[EAM (force field)] Fe2Pt3Ni3 (space group P4mm, No. 99), (001)-plane biaxial strain: +0.75%: V/N = 12 Å³/atom
[LDA] WMoS3Te (space group P3m1), +3% biaxial strain in the (0001) plane: V/N = 19 Å³/atom
[PBE] karrooite (MgTi2O5) (space group Cmcm), +1% biaxial strain in the (001) plane: V/N = 12 Å³/atom; vs experiment: unstrained MgTi2O5 (Cmcm): volume = 11.37 Å³/atom (diffraction)
[r2SCAN] TaSiC2 (space group Pm, No. 6), -1.5% uniaxial deformation along [001]: V/N = 12 Å³/atom
[PBEsol] In4YB3N8 (space group P3m1, No. 156): V/N = 12 Å³/atom
[PBE] NiCu (space group Cmmm): V/N = 11 Å³/atom
[LDA] ScB2N3 (space group P6_3/mcm, No. 193): V/N = 13 Å³/atom
[LDA] γ-AgI, initial space group I-4m2: V/N = 32 Å³/atom; vs experiment: volume = 34.31 Å³/atom (diffraction)
[PET-MAD-S 1.6 (machine-learned potential)] V2F (space group Fmmm, No. 69): V/N = 12 Å³/atom
[LDA] Hg3SiTe (space group Pmmm, No. 47): V/N = 24 Å³/atom
[Stillinger-Weber (force field)] CdZn5S4Se2 (space group P3m1, No. 156), -0.8% uniaxial deformation along [1-100]: V/N = 22 Å³/atom
[PBEsol] Ga2AlBN4 (space group P3m1, No. 156), P = 6 GPa: V/N = 10 Å³/atom
[PBE] Mg2Pb3Se5 (space group I4/mmm, No. 139), -1.6% uniaxial deformation along [100]: V/N = 27 Å³/atom
[EAM (force field)] Ta4Co7Cu (space group C2/m, No. 12), (100)-plane biaxial strain: -1%: V/N = 13 Å³/atom
[PBE] YAlO3 (space group R-3c, No. 167): V/N = 10 Å³/atom; vs experiment: YAlO3 (P63/mmc): volume = 12.34 Å³/atom (diffraction)
[PBE+D3(BJ)] ordered InTe0.5Se0.5 (space group R3m, No. 160): V/N = 32 Å³/atom
[PBE] MgBe2P2 (space group P-3m1, No. 164): V/N = 14 Å³/atom
[r2SCAN+D3(BJ)] Sb3B5N8 (space group P3m1, No. 156): V/N = 12 Å³/atom
[PET-OMat-S (machine-learned potential)] wurtzite ZnS (space group P6_3mc, No. 186), (0001)-plane biaxial strain: -0.8%: V/N = 20 Å³/atom; vs experiment: unstrained ZnS (P63mc): volume = 19.81 Å³/atom (diffraction)
[r2SCAN] GaAlInP3 (space group P1): V/N = 22 Å³/atom
[CHGNet 0.3.0 (machine-learned potential)] PbSnSe2 (space group Pmm2, No. 25) (remark: doubtful): V/N = 29 Å³/atom
[LDA] AgInSn2 (space group P-6m2): V/N = 25 Å³/atom
[PBEsol] cubic K3Bi (space group Fm-3m): V/N = 39 Å³/atom; vs experiment: K3Bi (P63/mmc): volume = 45.17 Å³/atom (diffraction)
[r2SCAN] high quartz (SiO2): V/N = 14 Å³/atom; vs experiment: volume = 13.23 Å³/atom (diffraction)